Task: estimate the DFT-r2SCAN result for Au5Ta (P4/mmm, tetragonal).
Answer: lattice constant a 2.949 Å, lattice constant c 12.09 Å, density 18.42 g/cm³, mean distance to the nearest neighbour 2.879 Å, shortest distance from Au to its first shell of neighbours 2.853 Å and longest distance from Au to its first shell of neighbours 2.949 Å

Q: What does DFT-r2SCAN give for LaCuO3 (R-3c)?
A: The lattice constant a is 5.496 Å, the lattice constant c is 13.16 Å, the density is 7.247 g/cm³, the mean distance to the nearest neighbour is 2.053 Å, the shortest distance from Cu to its first shell of neighbours is 1.949 Å and the longest distance from Cu to its first shell of neighbours is 1.949 Å.
Measurements on LaCuO3 (R-3c) find a = 5.499, c = 13.217 Å (trigonal).

Q: What does r2SCAN+D3(BJ) give for C2H4O2SSe (Pc, monoclinic) (at 4.5 GPa)?
A: The lattice constant a is 5.224 Å, the lattice constant b is 5.105 Å, the lattice constant c is 8.244 Å, the density is 2.919 g/cm³, the mean distance to the nearest neighbour is 1.279 Å and the shortest distance from O to its first shell of neighbours is 1.446 Å.
Measurements on C2H4O2SSe (Pc) find a = 5.62, b = 5.429 Å (single crystal, 173 K, single-crystal X-ray diffraction, on the paper's own axes).

Task: estimate the DFT-r2SCAN result for ZnPt3V2 (P4/mmm, tetragonal) (+1.6% biaxial strain in the (110) plane).
Answer: lattice constant a 2.729 Å, lattice constant c 11.54 Å, density 14.55 g/cm³, mean distance to the nearest neighbour 2.679 Å, shortest distance from Zn to its first shell of neighbours 2.729 Å and strain normal to the (110) plane -1.696 %

Q: What does r2SCAN+rVV10 give for IrMnO4 (P2/m, monoclinic) (-1% biaxial strain in the (100) plane) (remark: doubtful)?
A: The lattice constant a is 4.679 Å, the lattice constant b is 2.966 Å, the lattice constant c is 5.095 Å, the density is 7.833 g/cm³, the mean distance to the nearest neighbour is 1.925 Å and the shortest distance from Mn to its first shell of neighbours is 1.901 Å.

Task: estimate the DFT-PBEsol result for VNbLaSi2C (P4/mmm, tetragonal) (at 5 GPa).
Answer: lattice constant a 4.132 Å, lattice constant c 22.15 Å, density 6.164 g/cm³, mean distance to the nearest neighbour 2.282 Å, shortest distance from C to its first shell of neighbours 2.066 Å and longest distance from C to its first shell of neighbours 2.075 Å

Task: estimate the DFT-r2SCAN result for Al4Cu2Rh (Cmmm, orthorhombic) (+2% biaxial strain in the (001) plane).
Answer: lattice constant a 6.200 Å, lattice constant b 8.255 Å, lattice constant c 3.992 Å, density 5.492 g/cm³, mean distance to the nearest neighbour 2.549 Å and shortest distance from Cu to its first shell of neighbours 2.529 Å

Task: estimate the DFT-HSE06 result for TiIn2F6 (P-3m1, trigonal) (+1.6% uniaxial strain along [1-100]).
Answer: lattice constant a 6.042 Å, lattice constant c 4.895 Å, density 4.278 g/cm³, mean distance to the nearest neighbour 2.073 Å, shortest distance from F to its first shell of neighbours 1.874 Å and longest distance from F to its first shell of neighbours 1.875 Å